DFT results

Q: What does HSE06 hybrid DFT give for NaSrPaZrO6 in P21?
A: The theoretical energy gap is 5.42 eV.

Q: What does r2SCAN meta-GGA give for RbScSnO4 in Pm?
A: The theoretical energy gap is 3.41 eV.

Task: estimate the r²SCAN+U result for monoclinic Bi7Ni4AsO24 in P2/c, No. 13.
Answer: theoretical energy gap 0.08 eV

Q: What does r²SCAN+rVV10 give for YSc2In3Se6 in P63/mcm?
A: The theoretical energy gap is 0.42 eV.

Q: What does r²SCAN+rVV10 give for orthorhombic Sb2TeSe2 in Pnma, No. 62?
A: The theoretical energy gap is 0.75 eV.

Q: What does HSE06 hybrid DFT give for alpha-SrAl2O4?
A: The theoretical energy gap is 6.02 eV.
In experiments on SrAl2O4 (P21), the optical gap is 6.5 eV (onset of fundamental absorption in VUV spectra).

Q: What does HSE06 hybrid DFT give for tetragonal Li2NdCuOSeS in P4/nmm, No. 129 (remark: 4f levels left out)?
A: The theoretical energy gap is 2.61 eV.

Task: estimate the HSE06 hybrid DFT result for monoclinic Sr2DySbO6 in P2_1/c, No. 14 (remark: 4f levels left out).
Answer: theoretical energy gap 5.70 eV